According to mBEEF, V2TiSi2C5 in P3m1, #156 ((0001) biaxial strain, ε = -0.5%) has a volume of 11.2 Å³/atom.

At the DFT-PBEsol level, Hg3Zn4Te7 in R3m, #160 ((0001) biaxial strain, ε = -4.5%) shows a volume of 29.0 Å³/atom.

At the DFT-PBEsol level, Y4ZnPdAu2Al8 in Cm, #8 (-1.5% [001] uniaxial strain) shows a volume of 18.6 Å³/atom.

According to MACE-MPA-0 (machine-learned potential), Ca2NbBiO6 in R3, #146 has a volume of 14.9 Å³/atom.

At the DFT-PBEsol level, MoPdTe4 in P21/c, #14 shows a volume of 23.5 Å³/atom.

At the DFT (LDA) level, Co2CuSn in Fm-3m, #225 shows a volume of 12.2 Å³/atom.

At the PET-OMAD-S (machine-learned potential) level, HgZn5S5Se in P3m1, #156 shows a volume of 20.7 Å³/atom.

At the DFT (r2SCAN) level, In2GaBNP3 in P1 (-1% biaxial strain in the (010) plane) shows a volume of 17.3 Å³/atom.

According to DFT (LDA), Tl2LiGaF6 in Fm-3m, #225 has a volume of 12.8 Å³/atom.

According to DFT (LDA), C28H20F4N6 in P21/m, #11 (P = 3 GPa) has a volume of 8.2 Å³/atom. Measurements on C28H20F4N6 (P21/m) at ambient pressure find a volume of 10.20 Å³/atom (100 K, diffraction).

At the DFT-PBEsol level, MgCu2WN4 in I-42m, #121 (+3% [100] uniaxial strain) shows a volume of 11.9 Å³/atom.

According to DFT (r2SCAN), Bi8Te3 in R-3m, #166 (P = 2 GPa) has a volume of 34.1 Å³/atom.